Computed values

formula  space group  system  theory  remark  result  experiment
BeCdSSe  No. 31  +0.8% equibiaxial strain in (001)  HSE06 hybrid DFT  -  computed smallest valence-to-conduction band gap at the same k-point 2.968 eV  -
AlC2Nb2  No. 71  -  MACE-MPA-0 (machine-learned potential)  -  wavenumber of the lowest-lying optical phonon at the Brillouin zone centre (negative if imaginary) 139.9 cm^-1  -
AuInPd2  No. 123  -  DFT (PBEsol)  -  formation energy -0.45 eV atom⁻¹  -
AgCdY2  No. 123  -  r2SCAN meta-GGA  -  unit cell dimension a 3.665 angstrom; lattice parameter c 7.431 angstrom; density 6.624 g/cm³; average nearest-neighbour interatomic distance 3.165 angstrom; smallest first-neighbour distance of silver 3.140 angstrom; longest Ag–neighbour distance in the first coordination sphere 3.140 angstrom  -
cadmium germanium diphosphide chalcopyrite  -  +0.5% equibiaxial strain in (001)  PBE0  -  computed E_g 2.29 eV  unstrained CdGeP2 (chalcopyrite, I-42d): band gap 1.8 eV (298 K)
TaAu  Cmcm  -  r2SCAN meta-GGA  -  density 18.03 g/cm³; average nearest-neighbour interatomic distance 2.740 angstrom; unit cell dimension a 2.740 angstrom; b 11.28 angstrom; lattice parameter c 4.505 angstrom; average distance from the Au site to its 11 nearest neighbors 2.873 angstrom  -
LiAgTa2Se6  R3  -  mBJ  -  hole effective mass (harmonic mean over directions) 0.810 m0  -
AsCd2P3Sn2  No. 5  -  DFT-LDA  doubtful: the gap is so narrow that the bands may be inverted  hole effective mass (harmonic mean over directions) 0.066 m0  -
AsIn3S4Zn  No. 1  -  r2SCAN meta-GGA  -  density 4.402 g/cm³; average nearest-neighbour interatomic distance 2.425 angstrom; unit cell dimension a 5.715 angstrom; b 6.935 angstrom; lattice parameter c 6.992 angstrom; average distance from the S site to its 3 nearest neighbors 2.463 angstrom  -
Cu2HfRb2S4  No. 21  [001] axis strained uniaxially by -1.5%  DFT (PBEsol)  without LO-TO splitting  highest optical phonon frequency at Γ 383 cm^-1  -
rock-salt zirconium(III) nitride  -  -3% equibiaxial strain in (111)  HSE06 hybrid DFT  -  computed E_g 0.00 eV  unstrained ZrN (Fm-3m): band gap 0 eV (a metal, no gap)
AlInLi2Se4  No. 121  -  HSE06 hybrid DFT  -  computed E_g 2.56 eV  -
chalcopyrite AlGaP2  -  (001) plane strained biaxially by +3%, remaining dimensions unchanged  MACE-MPA-0 (machine-learned potential)  -  elastic strain energy 21.53 meV atom⁻¹; mean in-plane stress σ_∥ (positive = tensile) 5.243 GPa  -
Mo2PtTi  No. 131  -  MACE-MPA-0 (machine-learned potential)  without LO-TO splitting  highest optical phonon frequency at Γ 228 cm^-1  -
C3TiVW  No. 174  -  HSE06 hybrid DFT  -  wavenumber of the lowest-lying optical phonon at the Brillouin zone centre (negative if imaginary) 161.0 cm^-1  -
Mg4ZnO5  I4/m  -  r2SCAN+D3(BJ)  -  wavenumber of the lowest-lying optical phonon at the Brillouin zone centre (negative if imaginary) 204.3 cm^-1; average ε_∞ 3.289; static refractive index n(0) averaged over directions 1.813; extraordinary minus ordinary refractive index 0.016  -